Relaxed structures from a DFT study of Na on Si's site in HfSiO4 (I41/amd)

They can include metastable forms and reference structures, such as a clean host or a free molecule. Learned potentials proposed many of the starting structures, and made any amorphous part.

A periodic cell (Hf16NaO64Si15, charge +2, atomic moments summing to 0.9 μB), relaxed in r2SCAN with forces of up to 0.45 eV/Å left:
96
Lattice="6.5812 -6.5812 5.9708 6.5812 6.5812 5.9708 -6.5812 -6.5812 5.9708" pbc="T T T"
O 1.194 -1.658 2.697
O -1.231 -1.621 2.66
Si -0.034 -1.644 3.769
Hf 3.398 1.582 3.751
O 3.254 -0.447 4.146
O 3.284 -2.883 4.157
O -0.03 -2.882 4.825
O -0.119 -0.468 4.9
Hf 0.009 -4.945 5.229
Si 3.238 -1.66 5.228
O -2.065 -4.966 5.632
O 4.478 -5.045 5.609
O 2.093 1.62 5.597
O -4.522 -4.88 5.713
O 2.063 -4.943 5.685
O 4.508 1.633 5.652
O 2.028 -1.678 6.315
O 4.448 -1.558 6.299
Si -3.251 -4.968 6.721
Si 3.312 -4.957 6.728
Hf -0.034 -1.67 6.746
Hf 6.492 -1.488 6.683
Si 3.282 1.64 6.727
O 6.212 -3.549 6.805
Hf 6.562 4.918 6.772
O -0.019 -6.157 7.143
O 6.579 0.502 7.133
O 6.704 -6.086 7.222
O -0.035 -3.721 7.154
O 6.576 2.887 7.155
O -3.271 -6.164 7.822
O -3.228 -3.758 7.835
O 3.348 -3.746 7.83
O 3.254 0.434 7.809
O 3.27 2.859 7.793
O 3.325 -6.14 7.858
Na 7.819 -3.731 8.062
Hf -3.314 -8.254 8.213
Hf 3.276 -8.242 8.216
Si -0.032 -4.941 8.203
Hf 3.26 -1.635 8.218
Si 6.58 1.682 8.245
O 6.353 -5.43 8.412
O -1.234 -8.204 8.617
O 1.2 -8.187 8.622
O 5.332 -1.596 8.616
O 7.758 -1.639 8.611
O -1.223 -1.615 8.67
O 1.199 -1.636 8.658
O -1.21 -4.949 9.324
O 1.172 -4.928 9.302
O 5.359 1.646 9.301
O 7.804 1.642 9.306
O 7.493 -5.326 9.365
Si -0.019 -8.193 9.69
Hf 3.123 -4.941 9.684
Si 6.538 -1.662 9.705
Hf 3.285 1.645 9.72
Hf 9.874 1.632 9.716
Si -0.003 -1.617 9.752
O 3.283 -9.44 10.115
O 3.25 -7.004 10.148
O 3.262 -2.872 10.115
O 9.816 -2.9 10.114
O 9.84 -0.456 10.097
O 3.255 -0.43 10.136
O -0.007 -9.436 10.736
O 6.537 -2.974 10.676
O -0.026 -6.976 10.778
O -0.014 -2.853 10.81
O 6.571 -0.474 10.808
O 0.007 -0.424 10.874
Hf -0.03 -11.504 11.198
Si 3.253 -8.239 11.214
Hf -0.01 -4.891 11.236
Si 3.269 -1.656 11.205
Si 9.842 -1.671 11.193
Hf 6.62 -4.995 11.338
O 4.512 -4.94 11.472
O 2.07 -4.923 11.609
O 2.032 -8.265 12.296
O 4.465 -8.25 12.311
O 2.063 -1.66 12.306
O 4.5 -1.667 12.265
O 8.629 -1.657 12.275
O 11.065 -1.652 12.275
Si 3.333 -4.929 12.642
Hf 6.56 -1.637 12.695
O 6.589 -6.147 13.147
O 6.596 -3.727 13.117
O 3.332 -6.145 13.725
O 3.339 -3.732 13.739
Hf 3.323 -8.174 14.191
Si 6.59 -4.925 14.226
O 5.364 -4.94 15.277
O 7.797 -4.932 15.3

A periodic cell (Hf16NaO64Si15, charge +2, atomic moments summing to 0.9 μB), relaxed in r2SCAN with forces of up to 0.40 eV/Å left:
96
Lattice="6.5812 -6.5812 5.9708 6.5812 6.5812 5.9708 -6.5812 -6.5812 5.9708" pbc="T T T"
O -1.205 -1.615 2.59
O 1.188 -1.593 2.621
O 1.385 1.211 3.649
Si -0.023 -1.628 3.721
Hf 3.443 1.547 3.764
O 3.254 -2.914 4.133
O 3.389 -0.496 4.15
O -0.007 -2.877 4.764
O -0.126 -0.469 4.848
Hf -0.013 -4.926 5.229
Si 3.278 -1.706 5.221
O 2.055 -4.972 5.625
O 4.479 -5.045 5.561
O -2.122 -4.933 5.623
O 4.535 1.619 5.639
O -4.606 -5.005 5.703
O 2.077 1.626 5.682
O 2.051 -1.654 6.289
O 4.489 -1.697 6.305
Si -3.326 -4.982 6.714
Si 3.293 -4.974 6.681
Hf -0.016 -1.65 6.711
Hf 6.52 -1.545 6.698
Si 3.32 1.62 6.73
Hf 6.572 4.764 6.731
O -0.003 -6.163 7.124
O 6.267 -4.038 7.066
O 0 -3.716 7.116
O 6.556 0.435 7.091
O 6.591 2.814 7.12
O -3.242 -6.191 7.799
O 3.316 -6.173 7.788
O -3.352 -3.765 7.811
O 3.277 -3.746 7.755
O 3.313 0.404 7.802
O 3.324 2.841 7.796
O 6.111 -5.178 8.009
Hf -3.281 -8.263 8.203
Hf 3.272 -8.247 8.198
Si 0.034 -4.94 8.177
Hf 3.258 -1.674 8.206
Si 6.572 1.608 8.218
Na 7.73 -3.66 8.532
O -1.211 -8.273 8.61
O 1.212 -8.248 8.628
O 5.35 -1.632 8.598
O 7.752 -1.544 8.583
O -1.217 -1.617 8.665
O 1.199 -1.597 8.653
O 5.439 -4.82 9.194
O -1.154 -4.934 9.281
O 1.238 -4.949 9.268
O 5.358 1.624 9.282
O 7.794 1.6 9.266
Hf 3.269 -4.958 9.641
Si -0.008 -8.24 9.695
Si 0 -1.609 9.748
Si 6.541 -1.588 9.7
Hf 3.293 1.618 9.7
Hf 9.847 1.606 9.68
O 3.274 -9.47 10.111
O 3.29 -7.036 10.114
O 3.271 -2.879 10.085
O 9.809 -2.911 10.092
O 9.853 -0.474 10.083
O 3.277 -0.444 10.124
O 6.654 -2.88 10.683
O -0.021 -9.429 10.825
O -0.02 -7.013 10.767
O 0.012 -2.872 10.782
O 6.533 -0.418 10.8
O -0.012 -0.429 10.917
Hf -0.055 -11.483 11.051
Si 3.263 -8.258 11.195
Hf 6.589 -4.978 11.196
Hf 0.037 -4.949 11.153
Si 3.278 -1.674 11.186
Si 9.855 -1.689 11.175
O 4.507 -4.93 11.513
O 2.079 -4.957 11.581
O 11.09 -1.699 12.241
O 2.034 -8.268 12.272
O 4.473 -8.274 12.297
O 2.062 -1.676 12.276
O 4.506 -1.696 12.255
O 8.653 -1.654 12.274
Si 3.315 -4.943 12.637
Hf 6.581 -1.651 12.676
O 6.567 -6.157 13.083
O 6.581 -3.723 13.054
O 3.323 -6.162 13.721
O 3.293 -3.743 13.734
Si 6.586 -4.928 14.132
Hf 3.332 -8.2 14.171
O 5.367 -4.927 15.213
O 7.786 -4.924 15.236

A periodic cell (Hf16NaO64Si15, charge -2, atomic moments summing to 0.9 μB), relaxed in r2SCAN with forces of up to 0.16 eV/Å left:
96
Lattice="6.5812 -6.5812 5.9708 6.5812 6.5812 5.9708 -6.5812 -6.5812 5.9708" pbc="T T T"
O 1.185 -1.561 2.63
O -1.211 -1.615 2.652
Si -0.006 -1.619 3.743
Hf 3.246 1.688 3.83
O 3.252 -2.817 4.127
O 3.297 -0.409 4.151
O 0.005 -2.857 4.785
O 0.029 -0.431 4.832
Hf -0.003 -4.922 5.24
Si 3.286 -1.619 5.224
O -4.503 -4.917 5.615
O 4.458 -4.83 5.565
O -2.082 -4.927 5.662
O 2.06 -4.91 5.664
O 4.551 1.664 5.687
O 2.106 1.647 5.814
O 2.078 -1.625 6.304
O 4.504 -1.629 6.287
O 6.358 -6.419 6.498
Si -3.316 -4.901 6.728
Si 3.312 -4.904 6.715
Hf 6.581 -1.765 6.676
Hf 0.006 -1.605 6.709
Hf 6.569 4.774 6.741
Si 3.355 1.656 6.79
O 6.581 -3.687 6.879
O -0.003 -6.114 7.117
O -0.006 -3.692 7.112
O 6.586 0.378 7.146
O 6.582 2.788 7.174
O 3.356 -6.154 7.746
O -3.385 -6.12 7.799
O -3.283 -3.673 7.777
O 3.315 -3.699 7.798
O 3.364 0.429 7.852
O 3.375 2.881 7.859
Na 6.802 -5.368 8.119
Hf -3.296 -8.18 8.21
Hf 3.287 -8.198 8.204
Si 0.013 -4.898 8.211
Hf 3.313 -1.65 8.212
Si 6.579 1.559 8.236
O -1.233 -8.126 8.579
O 1.22 -8.141 8.57
O -1.215 -1.666 8.601
O 1.23 -1.709 8.591
O 5.363 -1.659 8.62
O 7.815 -1.66 8.645
O -1.2 -4.897 9.284
O 1.23 -4.905 9.277
O 5.37 1.624 9.321
O 7.792 1.627 9.315
O 5.308 -4.956 9.501
Si -0.002 -8.12 9.63
O 7.94 -4.739 9.598
Si 0.013 -1.653 9.655
Si 6.579 -1.639 9.688
Hf 3.284 1.66 9.727
Hf 9.869 1.675 9.716
Hf 3.412 -4.913 9.753
O 3.296 -9.42 10.13
O 3.271 -7.002 10.106
O 3.284 -2.833 10.128
O 9.924 -2.815 10.111
O 3.266 -0.414 10.129
O 9.909 -0.394 10.15
O 0.114 -0.285 10.505
O -0.007 -9.357 10.637
O 0.005 -6.953 10.741
O -0.009 -2.809 10.799
O 6.53 -2.786 10.824
O 6.578 -0.4 10.759
Hf -0.019 -11.371 11.139
Hf 6.592 -4.878 11.112
Si 3.291 -8.199 11.197
Hf 0.016 -4.96 11.173
Si 3.266 -1.626 11.202
Si 9.886 -1.63 11.202
O 2.042 -4.918 11.648
O 4.486 -4.9 11.73
O 2.082 -8.197 12.272
O 4.514 -8.183 12.264
O 2.047 -1.661 12.273
O 11.079 -1.742 12.288
O 4.473 -1.595 12.286
O 8.656 -1.627 12.259
Si 3.246 -4.911 12.735
Hf 6.572 -1.616 12.651
O 6.586 -6.153 13.14
O 6.572 -3.651 13.101
O 3.248 -6.132 13.81
O 3.213 -3.679 13.798
Si 6.585 -4.886 14.146
Hf 3.283 -8.219 14.188
O 5.343 -4.848 15.2
O 7.825 -4.828 15.199

A periodic cell (Hf16NaO64Si15, charge -3), relaxed in r2SCAN with forces of up to 0.14 eV/Å left:
96
Lattice="6.5812 -6.5812 5.9708 6.5812 6.5812 5.9708 -6.5812 -6.5812 5.9708" pbc="T T T"
O -1.231 -1.616 2.676
O 1.23 -1.614 2.673
Si 0 -1.632 3.722
Hf 3.222 1.633 3.821
O 3.32 -2.862 4.162
O 3.322 -0.444 4.162
O 0.001 -2.869 4.796
O 0.003 -0.483 4.861
Hf 0.001 -4.927 5.237
Si 3.309 -1.649 5.235
O -4.47 -4.96 5.595
O 4.475 -4.949 5.601
O -2.067 -4.929 5.671
O 2.07 -4.928 5.67
O 4.542 1.646 5.683
O 2.101 1.649 5.819
O 2.086 -1.661 6.302
O 4.504 -1.608 6.321
O 6.608 -3.48 6.627
Si -3.311 -4.941 6.731
Si 3.312 -4.941 6.732
Hf 0.002 -1.643 6.697
Hf 6.582 -1.6 6.734
Hf 6.581 5.063 6.657
Si 3.355 1.645 6.791
O 6.58 -6.21 6.877
O 0.003 -6.135 7.091
O 0.001 -3.724 7.131
O 6.582 0.493 7.162
O 6.582 2.91 7.153
O -3.315 -6.162 7.791
O 3.312 -6.164 7.789
O -3.343 -3.714 7.788
O 3.343 -3.717 7.793
O 3.39 0.411 7.845
O 3.358 2.87 7.856
Hf -3.302 -8.205 8.214
Hf 3.3 -8.206 8.214
Si 0 -4.951 8.213
Na 6.573 -4.658 8.185
Hf 3.298 -1.664 8.214
Si 6.582 1.711 8.227
O -1.23 -8.08 8.552
O 1.228 -8.091 8.556
O -1.225 -1.704 8.581
O 1.226 -1.704 8.582
O 5.37 -1.678 8.64
O 7.795 -1.671 8.643
O -1.214 -4.968 9.281
O 1.213 -4.969 9.283
O 5.373 1.67 9.322
O 7.79 1.67 9.323
Si -0.003 -8.217 9.617
O 5.243 -5.011 9.604
O 7.916 -5.001 9.6
Si 0 -1.716 9.647
Si 6.582 -1.655 9.718
Hf 3.283 1.638 9.725
Hf 9.882 1.639 9.728
Hf 3.356 -4.949 9.794
O 3.26 -9.445 10.136
O 3.26 -7.027 10.131
O 3.263 -2.858 10.12
O 9.899 -2.858 10.119
O 3.311 -0.442 10.123
O 9.855 -0.439 10.127
O -0.019 -9.623 10.291
O 0 -2.916 10.73
O 0.002 -0.482 10.653
O 0.001 -7.083 10.796
O 6.58 -2.843 10.812
O 6.58 -0.417 10.766
Hf 0.002 -11.529 11.184
Si 3.275 -8.229 11.206
Hf 6.581 -4.968 11.159
Hf -0.001 -4.938 11.19
Si 3.289 -1.654 11.198
Si 9.874 -1.654 11.198
O 2.039 -4.935 11.653
O 4.479 -4.93 11.792
O 2.082 -8.179 12.293
O 4.499 -8.241 12.271
O 2.085 -1.659 12.274
O 4.508 -1.662 12.261
O 8.654 -1.662 12.261
O 11.077 -1.66 12.274
Hf 6.581 -1.647 12.679
Si 3.225 -4.935 12.763
O 6.584 -6.182 13.102
O 6.579 -3.688 13.165
O 3.19 -6.168 13.818
O 3.221 -3.71 13.828
Hf 3.284 -8.243 14.186
Si 6.58 -4.957 14.178
O 5.316 -5.06 15.192
O 7.844 -5.051 15.195

A periodic cell (Hf42NaO168Si41, charge -3), relaxed in r2SCAN with forces of up to 0.11 eV/Å left:
252
Lattice="-13.1625 0 5.9708 -6.5812 -13.1625 0 3.2906 3.2906 14.927" pbc="T T T"
O -4.486 -8.186 0.312
Si -3.288 -4.936 0.745
O -6.579 -12.864 0.832
O -6.574 -10.168 0.828
O -9.866 -12.747 1.825
O -3.285 -6.151 1.825
O -3.294 -3.719 1.823
Na -6.593 -11.512 2.238
Si -6.579 -4.93 2.23
Hf -3.266 -1.625 2.238
O -7.807 -8.235 2.652
O -5.354 -8.23 2.652
O -5.357 -1.644 2.65
O -1.226 -1.64 2.651
O -11.98 -11.518 3.339
O -7.795 -4.929 3.315
O -5.364 -4.928 3.314
O -7.936 -11.52 3.649
Si -6.58 -8.231 3.713
Hf -9.868 -4.945 3.725
Hf -3.291 -4.935 3.717
Si -6.568 -1.645 3.733
Hf -9.817 -11.519 3.839
O -9.855 -2.872 4.129
O -9.91 -9.422 4.168
O -9.866 -6.997 4.16
O -3.293 -6.992 4.159
O -3.288 -2.879 4.157
O -3.328 -0.452 4.165
O -13.166 -9.442 4.817
O -6.58 -9.395 4.848
O -13.155 -7.014 4.812
O -6.581 -6.993 4.785
O -6.571 -2.865 4.806
O -0.002 -0.478 4.848
O -6.581 -0.435 4.819
Hf -13.169 -11.518 5.221
Hf -6.589 -11.517 5.181
Si -9.882 -8.214 5.239
Hf -13.16 -4.941 5.241
Hf -6.583 -4.941 5.213
Si -9.858 -1.656 5.211
Si -3.3 -1.661 5.234
O -17.624 -11.518 5.6
O -11.082 -4.939 5.634
O -8.654 -4.93 5.638
O -4.51 -4.936 5.635
O -2.071 -4.934 5.637
O -15.224 -11.516 5.661
O -11.137 -11.514 5.702
O -8.686 -11.513 5.835
O -15.224 -8.227 6.292
O -11.096 -8.213 6.323
O -8.671 -8.217 6.325
O -4.495 -8.216 6.325
O -11.067 -1.684 6.282
O -4.515 -1.661 6.318
O -2.089 -1.654 6.32
O -8.642 -1.647 6.289
Hf -13.161 -1.581 6.619
Si -16.46 -11.515 6.735
Hf -13.169 -8.237 6.726
Hf -6.584 -8.242 6.702
Si -9.871 -4.927 6.717
Si -3.291 -4.935 6.708
Hf -6.589 -1.641 6.721
Si -9.94 -11.511 6.798
O -13.168 -10.299 7.149
O -13.163 -6.178 7.139
O -6.593 -6.154 7.116
O -13.162 -3.754 7.113
O -6.591 -3.72 7.122
O -6.587 0.423 7.148
O -6.592 -10.272 7.165
O -0.008 0.404 7.163
O -16.465 -10.288 7.797
O -9.876 -6.144 7.798
O -3.286 -6.148 7.79
O -9.867 -3.716 7.799
O -3.296 -3.72 7.789
O -9.881 0.419 7.794
O -9.95 -10.288 7.87
O -3.37 0.426 7.865
Si -13.172 -11.519 8.226
Si -6.589 -11.516 8.197
Hf -16.475 -8.246 8.209
Hf -9.878 -8.22 8.225
Hf -3.289 -8.225 8.229
Si -13.164 -4.944 8.201
Si -6.593 -4.94 8.194
Hf -9.895 -1.62 8.207
Hf -3.297 -1.638 8.219
O -14.384 -8.224 8.627
O -11.949 -8.221 8.642
O -7.807 -8.217 8.632
O -5.362 -8.218 8.631
O -7.805 -1.653 8.618
O -5.373 -1.652 8.63
O -1.222 -1.652 8.624
O -11.935 -1.64 8.623
O -14.362 -11.517 9.315
O -11.949 -11.515 9.308
O -14.378 -4.946 9.287
O -11.948 -4.948 9.287
O -7.803 -4.938 9.282
O -5.371 -4.941 9.261
O -1.224 1.645 9.291
O 1.218 1.648 9.271
O -18.405 -11.525 9.615
Hf -9.884 -11.51 9.731
Si -13.174 -8.223 9.708
Si -6.584 -8.224 9.702
Hf -9.878 -4.926 9.696
Hf -3.29 -4.923 9.672
Si -13.162 -1.64 9.683
Si -6.595 -1.646 9.701
Si 0.001 -1.647 9.692
Hf -16.524 -11.515 9.801
O -16.422 -9.419 10.138
O -9.864 -9.432 10.145
O -9.872 -7 10.123
O -3.289 -7 10.112
O -9.876 -2.876 10.129
O -3.293 -2.842 10.095
O -9.836 -0.449 10.135
O -3.286 -0.42 10.136
O -13.162 -9.433 10.796
O -6.588 -9.445 10.773
O -13.171 -7.006 10.786
O -6.588 -7.002 10.773
O -13.162 -2.878 10.755
O -6.598 -2.864 10.775
O -6.583 -0.437 10.788
O -0.004 -0.433 10.771
Hf -13.169 -11.516 11.181
Si -16.447 -8.21 11.208
Si -9.866 -8.211 11.211
Si -3.291 -8.217 11.206
Hf -13.162 -4.927 11.185
Hf -6.585 -4.935 11.181
Si -9.864 -1.657 11.205
Si -3.289 -1.643 11.198
Hf 0 1.644 11.174
O -4.514 -4.852 11.534
O -2.067 -4.853 11.534
O -11.09 -4.94 11.608
O -8.66 -4.937 11.604
O -2.074 1.647 11.615
O -4.505 1.651 11.619
O -15.192 -11.516 11.67
O -17.647 -11.513 11.801
O -4.534 -8.217 12.239
O -15.23 -8.21 12.29
O -11.086 -8.212 12.283
O -8.652 -8.212 12.289
O -11.075 -1.653 12.291
O -8.649 -1.658 12.288
O -4.51 -1.642 12.268
O -2.067 -1.644 12.268
Si -3.29 -4.87 12.606
Hf -13.159 -8.224 12.694
Hf -6.564 -8.225 12.703
Si -9.873 -4.94 12.686
Hf -13.163 -1.628 12.67
Hf -6.578 -1.646 12.687
Hf 0.003 -1.647 12.68
Si -3.288 1.648 12.696
Si -9.811 1.646 12.76
O -13.136 -10.294 13.109
O -6.585 -10.312 13.081
O -13.148 -6.15 13.096
O -6.587 -6.139 13.082
O -13.152 -3.717 13.087
O -6.592 -3.715 13.086
O -6.559 0.425 13.106
O -0.008 0.422 13.083
O -3.293 -6.123 13.569
O -3.289 -3.673 13.704
O -16.371 -10.293 13.829
O -9.87 -10.294 13.769
O -9.874 -6.155 13.767
O -9.87 -3.728 13.766
O -9.791 0.419 13.827
O -3.288 0.43 13.769
Hf -9.863 -8.225 14.194
Hf -3.289 -8.225 14.222
Si -13.15 -4.929 14.168
Si -6.592 -4.93 14.17
Hf -9.867 -1.656 14.191
Hf -3.286 -1.649 14.195
Si -6.556 1.645 14.178
Si -0.008 1.638 14.165
O -14.372 -8.216 14.598
O -11.943 -8.223 14.597
O -7.814 -8.227 14.621
O -5.412 -8.227 14.558
O -11.94 -1.654 14.595
O -7.791 -1.664 14.598
O -5.364 -1.647 14.588
O -1.21 -1.636 14.587
O -14.373 -4.933 15.232
O -7.811 -4.943 15.246
O -5.385 -4.901 15.24
O -1.226 1.649 15.243
O 1.199 1.608 15.238
O -11.939 -4.931 15.254
O -7.766 1.645 15.259
O -5.343 1.643 15.26
Hf -3.289 -4.998 15.57
Si -13.158 -8.224 15.679
Si -6.576 -8.228 15.694
Hf -9.862 -4.946 15.678
Si -6.573 -1.66 15.674
Hf -9.857 1.632 15.673
Hf -3.276 1.65 15.683
O -16.454 -9.442 16.102
O -9.883 -9.441 16.093
O -9.885 -7.013 16.093
O -9.868 -2.881 16.086
O -3.288 -2.829 16.066
O -9.871 -0.461 16.087
O -3.288 -0.406 16.094
O -13.157 -9.449 16.744
O -13.158 -6.999 16.743
O -13.155 -2.862 16.742
O -6.566 -0.438 16.744
O -6.576 -7.002 16.755
O -6.578 -2.87 16.757
Si -9.884 -8.228 17.182
Hf -6.557 -4.962 17.169
Hf -13.156 -4.934 17.154
Si -9.868 -1.669 17.17
Hf -6.567 1.64 17.154
O -11.093 1.562 17.517
O -8.643 1.56 17.519
O -11.08 -4.936 17.579
O -8.651 -4.937 17.577
O -4.496 1.647 17.582
O -15.212 -8.218 18.21
O -11.115 -8.227 18.245
O -11.09 -1.67 18.239
O -8.648 -1.669 18.24
Si -9.869 1.577 18.587
Hf -13.179 -8.226 18.676
Si -9.863 -4.939 18.66
O -13.157 -6.137 19.053
O -13.149 -3.714 19.055
O -6.575 2.846 19.052
O -9.87 2.834 19.545
O -9.871 0.377 19.679
Si -13.149 -4.927 20.14
O -11.948 -1.655 20.558

A periodic cell (Hf42NaO168Si41, charge -1, atomic moments summing to 1.7 μB), relaxed in r2SCAN:
252
Lattice="-13.1625 0 5.9708 -6.5812 -13.1625 0 3.2906 3.2906 14.927" pbc="T T T"
O -4.496 -8.118 0.316
O -6.375 -10.075 0.668
Si -3.291 -4.934 0.746
O -6.607 -12.766 0.939
O -9.89 -12.727 1.838
O -3.286 -6.144 1.833
O -3.293 -3.715 1.823
Na -7.005 -11.162 2.236
Hf -3.276 -1.648 2.242
Si -6.577 -4.863 2.252
O -7.777 -8.297 2.635
O -5.369 -8.202 2.636
O -5.364 -1.632 2.645
O -1.23 -1.596 2.679
O -12.04 -11.507 3.305
O -7.796 -4.9 3.322
O -5.359 -4.896 3.321
Hf -10.035 -11.533 3.729
Si -6.569 -8.229 3.737
Hf -9.873 -4.934 3.733
Hf -3.28 -4.935 3.73
Si -6.576 -1.633 3.731
O -8.049 -11.685 3.857
O -9.912 -9.452 4.148
O -9.846 -7.023 4.136
O -3.296 -7.002 4.146
O -9.863 -2.871 4.139
O -3.284 -2.865 4.148
O -3.394 -0.438 4.159
O -13.167 -9.451 4.808
O -6.578 -9.418 4.837
O -13.156 -7.017 4.811
O -6.59 -6.989 4.787
O -6.575 -2.85 4.811
O -6.583 -0.417 4.811
O 0.061 -0.473 4.872
Hf -13.216 -11.515 5.242
Hf -6.453 -11.536 5.238
Si -9.874 -8.235 5.225
Hf -13.163 -4.935 5.246
Hf -6.578 -4.926 5.226
Si -3.309 -1.65 5.23
Si -9.866 -1.649 5.215
O -17.636 -11.582 5.573
O -11.083 -11.517 5.632
O -11.08 -4.948 5.633
O -8.653 -4.934 5.638
O -4.507 -4.937 5.639
O -2.073 -4.937 5.636
O -15.24 -11.515 5.663
O -8.562 -11.461 5.842
O -15.231 -8.231 6.297
O -11.091 -8.218 6.303
O -8.661 -8.235 6.307
O -4.503 -8.221 6.309
O -11.077 -1.654 6.289
O -4.516 -1.667 6.319
O -8.649 -1.639 6.295
O -2.083 -1.629 6.3
Si -16.488 -11.525 6.721
Si -9.898 -11.51 6.75
Hf -13.163 -8.224 6.715
Hf -6.58 -8.239 6.715
Si -9.87 -4.931 6.717
Si -3.288 -4.938 6.715
Hf -6.589 -1.642 6.722
Hf -13.157 -1.533 6.685
O -13.156 -10.301 7.128
O -13.163 -6.16 7.137
O -6.584 -6.153 7.121
O -13.17 -3.724 7.124
O -6.585 -3.72 7.127
O -6.578 0.434 7.131
O -6.518 -10.28 7.168
O 0.055 0.407 7.17
O -16.512 -10.283 7.765
O -9.929 -10.292 7.822
O -3.287 -6.151 7.796
O -9.87 -6.149 7.795
O -9.869 -3.716 7.796
O -3.289 -3.721 7.794
O -9.893 0.428 7.802
O -3.34 0.428 7.814
Si -13.18 -11.514 8.22
Hf -16.452 -8.235 8.203
Hf -9.874 -8.218 8.213
Hf -3.292 -8.232 8.213
Si -13.163 -4.925 8.203
Si -6.584 -4.94 8.204
Hf -9.892 -1.627 8.209
Hf -3.291 -1.645 8.209
Si 0.019 1.645 8.213
O -14.379 -8.226 8.618
O -11.947 -8.22 8.623
O -7.8 -8.222 8.618
O -5.363 -8.209 8.628
O -11.946 -1.639 8.616
O -7.802 -1.646 8.618
O -5.369 -1.649 8.625
O -1.218 -1.645 8.617
O -14.388 -11.506 9.291
O -11.949 -11.516 9.29
O -14.378 -4.94 9.289
O -11.945 -4.942 9.286
O -7.799 -4.938 9.285
O -5.367 -4.938 9.28
O -1.217 1.645 9.275
O 1.227 1.643 9.301
O -18.513 -11.484 9.496
Hf -16.582 -11.52 9.728
Hf -9.877 -11.513 9.71
Si -13.165 -8.221 9.7
Si -6.584 -8.225 9.699
Hf -9.878 -4.927 9.696
Hf -3.289 -4.936 9.689
Si -13.153 -1.629 9.701
Si -6.588 -1.646 9.7
Si 0 -1.648 9.695
O -16.449 -9.43 10.111
O -9.867 -9.435 10.121
O -9.87 -7.003 10.114
O -3.296 -7.008 10.119
O -9.871 -2.868 10.12
O -3.289 -2.857 10.105
O -9.868 -0.44 10.127
O -3.287 -0.426 10.118
O -13.156 -9.433 10.782
O -6.597 -9.445 10.771
O -13.167 -7.005 10.779
O -6.588 -7.009 10.78
O -13.164 -2.873 10.763
O -6.587 -2.863 10.778
O -6.576 -0.435 10.783
O -0.006 -0.434 10.777
Hf -13.171 -11.514 11.171
Si -16.453 -8.223 11.193
Si -9.869 -8.217 11.195
Si -3.306 -8.242 11.184
Hf -13.161 -4.927 11.188
Hf -6.586 -4.934 11.189
Si -9.866 -1.652 11.201
Si -3.286 -1.645 11.189
Hf 0.009 1.643 11.182
O -15.18 -11.519 11.637
O -11.087 -4.935 11.607
O -8.653 -4.935 11.604
O -4.511 -4.891 11.584
O -2.074 -4.901 11.592
O -4.501 1.653 11.6
O -2.068 1.651 11.6
O -17.601 -11.535 11.72
O -4.536 -8.274 12.236
O -15.236 -8.222 12.272
O -11.087 -8.215 12.272
O -8.655 -8.217 12.277
O -11.068 -1.667 12.298
O -8.645 -1.652 12.278
O -4.5 -1.647 12.272
O -2.073 -1.646 12.273
Hf -13.168 -8.225 12.684
Hf -6.573 -8.227 12.684
Si -9.869 -4.936 12.682
Si -3.296 -4.915 12.66
Hf -13.153 -1.641 12.68
Hf -6.58 -1.641 12.685
Hf 0.011 -1.642 12.679
Si -9.782 1.637 12.733
Si -3.285 1.659 12.676
O -13.138 -10.295 13.1
O -6.579 -10.302 13.091
O -13.16 -6.152 13.097
O -6.576 -6.148 13.095
O -13.162 -3.719 13.093
O -6.582 -3.717 13.099
O -6.554 0.424 13.102
O -0.003 0.427 13.095
O -3.351 -6.218 13.619
O -16.394 -10.303 13.796
O -9.867 -10.289 13.756
O -9.869 -6.152 13.762
O -9.857 -3.729 13.771
O -3.288 -3.714 13.764
O -9.804 0.417 13.806
O -3.284 0.443 13.754
Hf -3.277 -8.358 14.169
Hf -9.886 -8.219 14.171
Si -13.161 -4.934 14.172
Si -6.573 -4.934 14.176
Hf -9.865 -1.654 14.19
Hf -3.285 -1.604 14.168
Si -6.56 1.647 14.171
Si 0.001 1.645 14.174
O -14.384 -8.219 14.587
O -11.954 -8.217 14.588
O -7.821 -8.217 14.613
O -5.387 -8.222 14.573
O -11.937 -1.665 14.602
O -7.784 -1.662 14.595
O -5.35 -1.644 14.593
O -1.22 -1.638 14.594
O -1.22 1.659 15.25
O -7.786 -4.96 15.265
O -14.378 -4.933 15.251
O -11.945 -4.932 15.254
O -5.357 -4.903 15.256
O -7.771 1.642 15.252
O -5.345 1.645 15.254
O 1.206 1.636 15.258
Si -13.173 -8.223 15.668
Si -6.584 -8.236 15.663
Hf -9.874 -4.938 15.667
Hf -3.275 -4.791 15.662
Si -6.568 -1.651 15.671
Hf -9.855 1.629 15.671
Hf -3.282 1.671 15.671
O -16.459 -9.454 16.074
O -9.916 -9.431 16.08
O -9.915 -7.002 16.081
O -9.861 -2.883 16.088
O -3.291 -2.778 16.095
O -9.866 -0.457 16.085
O -3.286 -0.378 16.084
O -13.164 -9.447 16.734
O -13.178 -7.004 16.744
O -13.169 -2.863 16.746
O -6.566 -0.437 16.749
O -6.517 -7.031 16.767
O -6.561 -2.87 16.752
Si -9.957 -8.217 17.153
Hf -13.161 -4.935 17.16
Hf -6.58 -4.936 17.166
Si -9.866 -1.667 17.169
Hf -6.57 1.644 17.15
O -11.086 1.578 17.544
O -8.643 1.575 17.534
O -8.652 -4.95 17.578
O -11.086 -4.941 17.577
O -4.501 1.654 17.579
O -15.236 -8.267 18.204
O -11.15 -8.221 18.246
O -11.087 -1.668 18.239
O -8.644 -1.673 18.239
Si -9.862 1.553 18.607
Hf -13.2 -8.234 18.66
Si -9.871 -4.941 18.659
O -6.572 2.844 19.045
O -13.183 -6.144 19.074
O -13.14 -3.713 19.051
O -9.857 2.795 19.613
O -9.865 0.37 19.705
Si -13.156 -4.917 20.143
O -11.953 -1.656 20.559
